{"compound": "LaAgCdSb2", "space_group": "P3m1, trigonal", "method": "PET-OMAD-S (machine-learned potential)", "volume [Å³/atom]": 27.5}
{"compound": "WCu5", "space_group": "R32, rhombohedral", "method": "DFT-LDA", "volume [Å³/atom]": 11.9}
{"compound": "Ba2InPO6", "space_group": "Fm-3m", "system": "+2.25% biaxial strain in the (001) plane", "method": "DFT-LDA", "volume [Å³/atom]": 12.4}
{"compound": "NaCl-type yttrium antimonide", "expt.": "volume = 29.28 Å³/atom (diffraction)", "method": "LAK", "volume [Å³/atom]": 31.1}
{"compound": "CoPt3O6", "space_group": "Cmmm, orthorhombic", "method": "HSE06 hybrid DFT", "remark": "not the ground state", "volume [Å³/atom]": 11.0}
{"compound": "Au2Se2BrCl", "space_group": "P1, triclinic", "method": "rVV10", "volume [Å³/atom]": 27.7}
{"compound": "Sc3InN4", "space_group": "Pm-3m", "system": "at 5 GPa", "method": "optB86b-vdW", "volume [Å³/atom]": 11.5}
{"compound": "MgZn2Ir", "space_group": "Fm-3m", "method": "r2SCAN meta-GGA", "volume [Å³/atom]": 14.4}
{"compound": "Cs2LiGaCl6", "space_group": "P-3m1", "method": "r2SCAN meta-GGA", "volume [Å³/atom]": 27.6}
{"compound": "Bi2S2BrI", "space_group": "Pmm2, orthorhombic", "method": "MACE-MPA-0+D3(BJ) (machine-learned potential)", "remark": "doubtful: it relaxed to a cell whose proportions differ from the given one's by over 8%", "volume [Å³/atom]": 32.4}
{"compound": "CuSn4", "space_group": "Ccce", "system": "+2% uniaxial strain along [010]", "method": "GGA-PBEsol", "volume [Å³/atom]": 23.6}
{"compound": "YAgOSe", "space_group": "R-3m, rhombohedral", "method": "DFT-LDA", "volume [Å³/atom]": 17.6}
{"compound": "Fr2WOCl5", "space_group": "I4mm, tetragonal", "system": "under 8 GPa", "method": "GGA-PBEsol", "volume [Å³/atom]": 22.6}
{"compound": "Na2YScS4", "space_group": "P2/m, monoclinic", "method": "MACE-MPA-0 (machine-learned potential)", "volume [Å³/atom]": 21.9}
{"compound": "RbLiO2", "space_group": "P63/mmc", "method": "SevenNet-0 (machine-learned potential)", "volume [Å³/atom]": 14.1}
{"compound": "AgHg2GaS4", "space_group": "I-42m, tetragonal", "system": "ε_biax = +1% in the (001) plane", "method": "PET-OMat-S (machine-learned potential)", "volume [Å³/atom]": 24.6}